MACE-MPA-0 (machine-learned potential) gives orthorhombic Fe3CoNi2Sn6 [Cmmm] a cell volume per atom of 17.6 Å³ per atom. PET-OMat-S+D3(BJ) (machine-learned potential) gives monoclinic WMoS2Se2 [Cm] a cell volume per atom of 18.7 Å³ per atom. PBE predicts that rutile-type tungsten(IV) oxide has a cell volume per atom of 11.2 Å³ per atom. Measurements on WO2 (P21/c) find a volume of 11.09 Å³/atom (diffraction). PBEsol gives orthorhombic Na3PN2O6 [Imm2] a cell volume per atom of 14.1 Å³ per atom. r2SCAN gives monoclinic PbSi3C3Sn [Pm] a cell volume per atom of 16.1 Å³ per atom. LDA predicts that monoclinic TaPtS3Se [Pm] has a cell volume per atom of 18.8 Å³ per atom. PBEsol gives orthorhombic MoGe2 (molybdenum digermanide) [Pnma] a cell volume per atom of 15.5 Å³ per atom. Measurements on MoGe2 (Pnma) find a volume of 15.65 Å³/atom (diffraction). MACE-MPA-0 (machine-learned potential) gives trigonal Si4C3Sn [P3m1] a cell volume per atom of 13.4 Å³ per atom. r2SCAN+rVV10 gives rhombohedral Zr3SnO8 [R-3] a cell volume per atom of 11.5 Å³ per atom. optB88-vdW gives monoclinic ordered Ta0.5Nb0.5S2 [P2/m] a cell volume per atom of 19.7 Å³ per atom. r2SCAN+D3(BJ)-ATM predicts that monoclinic LiCuO2 [C2/m] has a cell volume per atom of 9.1 Å³ per atom. PET-MAD-S 1.6 (machine-learned potential) predicts that fluorite cadmium difluoride [Fm-3m] has a cell volume per atom of 13.0 Å³ per atom. When it is measured, the volume is 13.03 Å³/atom (diffraction).